DFT results

- GaB5As6 (Cm), neutral As vacancy (site 4 of 6), 36-atom cell: DFT-PBE total spin magnetic moment of the cell 0.989 μB, highest spin magnetic moment among all atomic sites 0.227 μB
- In (indium metal) (I4/mmm, No. 139), point defect Pb(In), 1 out of 27: DFT-r2SCAN (remark: doubtful) DOS near E_F (about ±0.4 eV) 0.403 states/eV per atom
- orthorhombic barium dibromide (Pnma, No. 62), point defect I(Br) (3-fold site), 1 out of 16: HSE06@PBE calculated largest spacing between adjacent energy levels near the Fermi level 5.095 eV, calculated E_LUMO − E_HOMO 5.095 eV
- Ag5 Cu1 Sn2 (Pmm2, No. 25), point defect v(Ag)^{0} (site 1 of 3), 32-atom supercell: DFT-PBEsol DOS near E_F (about ±0.4 eV) 0.282 states/eV per atom
- B1 Ga1 P2(11-20) slab (R3m, No. 160), slab thickness = 5.3 Å: DFT (LDA) work function Φ 5.4 eV
- ordered PdSe1.5S0.5 (P21, No. 4), point defect I(S), 1 out of 4: SCAN (remark: doubtful: it includes the strain energy of another functional's geometry) ΔE_sub 1.2 eV
- ordered Ge0.7Si0.3 (Cm, No. 8), point defect Ga(Si) (site 2 of 3), 1 out of 9: DFT-PBEsol calculated largest spacing between adjacent energy levels near the Fermi level 0.227 eV, calculated E_LUMO − E_HOMO 0.000 eV
- C1 N4 Si2(1 0 0) slab (Aea2, No. 41), slab thickness = 11.0 Å: DFT-PBEsol VBM depth below vacuum 6.6 eV
- monoclinic nickel tungsten oxide(0 0 1) slab, slab thickness = 9.9 Å: DFT-PBE calculated band gap 0.6 eV [experiment: NiWO4 (P2/c): optical gap = 3.0 eV (from a Tauc plot that assumes an indirect gap, at room temperature, by optical absorption, on a platelet of compacted powder)]
- SnCuO2 (P4mm), sheet, 1 layer: PBE+D3(BJ) mean NN distance 2.023 Å, distance between the outermost atomic planes 1.567 Å, a 3.821 Å
- Ge1 N8 Si4 Zr1 (C2/m, No. 12): HSE06@PBE calculated largest spacing between adjacent energy levels near the Fermi level 2.650 eV, calculated E_LUMO − E_HOMO 2.650 eV
- SnCSi22 (Amm2): GLLB-SC m_e* 0.28 mₑ